First-principles data

With PBEsol+DMFT, we obtain for TaCo3B2 (space group P6/mmm) a calculated electronic band gap of 0.0 eV.
With r2SCAN, we obtain for IrMn8 (space group I4/mmm) (remark: not the ground state; doubtful) an elastic stiffness constant C44 of 202.5 GPa, a ν (Hill average) of 0.290, a polycrystalline P-wave velocity of 6.994 km s⁻¹, a shear sound speed (polycrystalline) of 3.801 km s⁻¹ and a Debye characteristic temperature from elastic data of 569.3 K.
Calculations on La3Y2LuO9 (space group P3m1) (-0.75% biaxial strain in the (10-10) plane) with HSE12s yield a calculated electronic band gap of 5.2 eV.
Calculations on AlB2-type niobium diboride (space group P6/mmm) with WC yield a DOS near EF (about ±0.2 eV) of 0.341 states/eV per atom and a ⟨vF⟩ of 8.208 10⁵ m/s.
With r2SCAN-L, we obtain for LaGe3 (space group P63/mmc) a calculated electronic band gap of 0.0 eV.
With LDA, we obtain for Fe2N (diiron nitride) (space group P-3m1) a DOS near EF (about ±0.2 eV) of 1.142 states/eV per atom, a ⟨vF⟩ of 2.359 10⁵ m/s, a spin polarization P close to the Fermi level of -53.54 % and a largest local magnetic moment (spin contribution) of 1.546 Bohr magnetons. As measured, Fe2N (Pbcn) has an ordered moment of 0.06 μB (for Fe, average moment per Fe).
With PBEsol, we obtain for WRu6Si5 (space group Cmmm) (remark: without LO-TO splitting) a highest-frequency Γ mode without LO–TO splitting of 417 cm-1.
Calculations on NiPdSi2 (space group Pmc21) with r2SCAN yield a volume of 13 Å³ per atom.